Simulation summary

Co2OsGe4Te2 (Pbca); r²SCAN; net magnetic moment: 0.00 μB per atom
Sc3Si2S (Pmma); r²SCAN; density: 3.17 g/cm³; energy above competing phases: 205 meV/atom; cohesive energy: 5.15 eV/atom; states at Fermi level: 0.46 per eV per atom
HfIr3 (P63/mmc); r²SCAN; root-mean-square Fermi velocity: 4.29 10⁵ m/s; plasma frequency along a: 4.57 eV; plasma frequency along b: 4.57 eV; plasma frequency along c: 4.87 eV
monoclinic MgFe2O4 (P2/c); r²SCAN; shear modulus: 82 GPa; Young's modulus: 215 GPa [expt.: MgFe2O4 (alloy, Fd-3m): shear modulus 80.1 GPa (ultrasonics at 300 MPa)]
Mg3ZnTe4 (P-43m); DD-r²SCANH with spin-orbit coupling; calculated band gap: 3.08 eV
tetragonal YHfRu2 (P4/mmm); r²SCAN; density: 10.76 g/cm³; energy above competing phases: 6 meV/atom; cohesive energy: 6.37 eV/atom; states at Fermi level: 0.38 per eV per atom
tetragonal Cd2SnSiP4(101) surface (I-4); r²SCAN; surface energy: 0.83 J/m²
orthorhombic TaMnAl (Cmcm); r²SCAN; largest atomic moment: 2.91 μB; magnetisation: 0.00 T; size of the spin polarisation at Fermi level: 0.00 %; lead of parallel spins over the best other order: -145 meV per magnetic atom
trigonal Zn4GeTe5 (P3m1); r²SCAN+rVV10; bulk modulus: 49 GPa
tetragonal Ru3Ta4O14 (P42/mnm); r²SCAN (remark: the magnetic order is undecided); largest atomic moment: 0.43 μB; magnetisation: 0.10 T; size of the spin polarisation at Fermi level: 100 %; lead of parallel spins over the best other order: 3.8 meV per magnetic atom
Li7CaBi (P3m1); r²SCAN+rVV10; formation energy: -0.22 eV per atom
monoclinic GdCu8Mg3InSi3Te4Se12 (Pm); HSE; calculated band gap: 1.60 eV
orthorhombic BaSrMn2O5 (Pbam); r²SCAN+U; shear modulus: 76 GPa; Young's modulus: 189 GPa
tetragonal BiPtO(101) surface (P4/nmm); r²SCAN+rVV10; surface energy: 0.61 J/m²
Ca4YSbTe4 (I4/m); r²SCAN+rVV10; density: 4.64 g/cm³; energy above competing phases: 45 meV/atom; cohesive energy: 4.37 eV/atom
scheelite ThGeO4; r²SCAN; calculated band gap: 4.88 eV
orthorhombic AsP (Pnnm); r²SCAN+rVV10; bulk modulus: 33 GPa
orthorhombic VMoO5 (Pnma); r²SCAN; bulk modulus: 55 GPa
TaOI3 (P21/m); r²SCAN+rVV10; volume: 34.2 Å³ per atom
monoclinic Ca4Y2GeSe5 (C2/m); HSE; calculated least direct gap: 0.87 eV; calculated band gap with spin-orbit coupling: 0.68 eV
trigonal Sr3Ag5S6(0001) surface (P31m), slab: large; r²SCAN; adsorption energy of COOH by r2SCAN: -1.78 eV; adsorption energy of HCOO by r2SCAN: 0.10 eV; adsorption energy of COOH less that of HCOO by r2SCAN: -1.870 eV
monoclinic CaGeB2O6 (C2/c); HSE; calculated band gap: 5.86 eV
orthorhombic Y2NiN (Cmcm); r²SCAN; bulk modulus: 114 GPa
K2MgS2 (Ibam); r²SCAN+rVV10; bulk modulus: 29 GPa
orthorhombic MgInO(BO3) (Pnma); a hybrid's calculation of manganese's light (HSE06 ΔSCF on r²SCAN+U's structure, scaled to measurement); energy of Mn²⁺'s emission: 1.89 eV
tetragonal V3Mn5Si16 (I4/mmm); r²SCAN; net magnetic moment: 0.00 μB per atom
monoclinic MgHf4Ti7N12 (P2/m); r²SCAN; formation energy: -1.87 eV per atom
cubic Sc6HfSe8 (Fm-3m); r²SCAN; shear modulus: 46 GPa; Young's modulus: 116 GPa
rhombohedral LaYSeS (R3m); GGA-PBEsol; density: 5.88 g/cm³; energy above competing phases: 55 meV/atom; states at Fermi level: 0.21 per eV per atom
Ga8SbAs7 (Pmn21); r²SCAN; calculated band gap: 0.10 eV
monoclinic Ge5As4 (P21/m); HSE; calculated least direct gap: 1.94 eV; calculated band gap with spin-orbit coupling: 1.85 eV
NbB (I41/amd); r²SCAN; bulk modulus: 274 GPa